LDA predicts that Ni2InSb [P2_1] (under 16 GPa) has a volume per atom of 14 Å³ per atom. GGA-PBEsol gives Sr2NbTiO6 [P4/mmm] (under 4 GPa) a volume per atom of 12 Å³ per atom. PET-OMat-S (machine-learned potential) gives rock-salt PbTe [Fm-3m] a volume per atom of 35 Å³ per atom. Experiment gives it a volume of 33.61 Å³/atom (298 K, diffraction). MACE-MPA-0 (machine-learned potential) predicts that TiMoN2 [P6_3/mmc] (biaxially strained by -1% in the (0001) plane) has a volume per atom of 10 Å³ per atom. r²SCAN gives MnCo3 [Pm-3m] (remark: doubtful) a volume per atom of 12 Å³ per atom. GGA-PBEsol predicts that Sr2ScVO6 [P4/mmm] has a volume per atom of 12 Å³ per atom. GGA-PBEsol predicts that LaFeO3 [Pm-3m] has a volume per atom of 11 Å³ per atom. In the lab, LaFeO3 (Pnma) shows a volume of 12.11 Å³/atom (diffraction). PBE+U gives Sc2Cr2O7 [I4_1/amd] a volume per atom of 11 Å³ per atom.